Crystal & Symmetry & Case & experiment & Functional & V/N [Å^3/atom] \\
\hline
LiGa$_2$ & No. 191 & - & - & GGA-PBEsol & 16.3 \\
TiAsCl & P3m1 & +3% biaxial strain in the (0001) plane & - & PBE+D3(BJ) & 21.3 \\
HfZrSi$_2$O$_8$ & No. 1 & - & - & MACE-MPA-0 (machine-learned potential) & 22.5 \\
LiSbTe2 & R-3m & - & - & PBE+D3 & 27.9 \\
Hf2Ge & I4/mcm & -2% biaxial strain in the (001) plane & - & GGA-PBE & 19.0 \\
ordered SnS$_{1.5}$Se$_{0.5}$ & No. 46 & +0.5% biaxial strain in the (001) plane & - & GGA-PBE & 25.4 \\
Cs$_2$SnBr$_3$I$_3$ & No. 160 & - & - & GGA-PBEsol & 39.6 \\
PrNiB$_4$ & No. 139 & - & - & GGA-PBE & 10.7 \\
CsCl-type MgY & - & - & volume = 27.20 Å³/atom (diffraction) & r²SCAN & 27.7 \\
Ba3ZrTi2O9 & Cmmm & +3% uniaxial strain along [100] & - & rigid-ion Morse (force field) & 13.7 \\
NbMo$_3$C$_2$N$_2$ & No. 156 & +1.2% biaxial strain in the (0001) plane & - & r²SCAN & 10.6 \\
ordered Ta$_{0.5}$Nb$_{0.5}$As & No. 25 & - & - & PET-OMat-S (machine-learned potential) & 17.7 \\
Lu$_2$Sc$_2$Si$_3$ & No. 187 & at 6 GPa & - & GGA-PBEsol & 22.7 \\
rhombohedral Sb$_2$Te$_3$ & - & - & volume = 31.24 Å³/atom (diffraction) & r2SCAN+D3(BJ) & 32.7 \\
HfNbSe2Te2 & P3m1 & - & - & PBE+D3(BJ) & 24.8 \\
Al$_3$NAs$_2$ & No. 156 & - & - & r²SCAN & 18.3 \\
LuPb$_2$NbO$_6$ & No. 123 & - & - & r²SCAN & 14.4 \\
TiZr$_3$SSe$_7$ & No. 156 & - & - & PBE+D3(BJ) & 23.0 \\
ordered In$_{0.5}$Ga$_{0.5}$P & No. 8 & at 1.5 GPa & - & PET-OMAD-S (machine-learned potential) & 22.2 \\
AgNS$_2$ & No. 44 & - & - & PBE+D3(BJ) & 17.5 \\
HfZrGe$_2$Se$_8$ & No. 21 & at 4 GPa & - & CHGNet 0.3.0 (machine-learned potential) & 22.8 \\
ordered InP$_{0.25}$As$_{0.75}$ & No. 160 & +2.4% uniaxial strain along [11-20] & - & GFN1-xTB (tight binding) & 27.8 \\
fcc Ni & - & no spin & Ni (Fm-3m): volume = 10.94 Å³/atom (diffraction) & GGA-PBE & 10.8 \\
W$_4$GaS$_8$ & No. 216 & +0.75% biaxial strain in the (001) plane & - & GGA-PBE & 18.3 \\
Ta$_2$ReMoP$_4$ & No. 25 & - & - & PET-OMAD-S (machine-learned potential) & 14.6 \\
NbAg & No. 129 & -1% biaxial strain in the (001) plane & - & GGA-PBEsol & 17.2 \\
FeGe$_2$ & No. 69 & - & - & GGA-PBEsol & 13.8 \\
ZrO$_2$ & No. 137 & - & volume = 11.16 Å³/atom (diffraction) & GGA-PBE & 11.5 \\
GaAlO$_3$ & No. 160 & -2% uniaxial strain along [1-100] & - & PBE+D3(BJ) & 10.4 \\
GeHf$_5$N$_8$ & No. 6 & - & - & r²SCAN & 15.3 \\
Mg$_3$MnO$_4$ & No. 12 & -0.75% uniaxial strain along [001] & - & GGA-PBEsol & 9.6 \\
PbGe$_7$ & No. 25 & - & - & GGA-PBE & 26.0 \\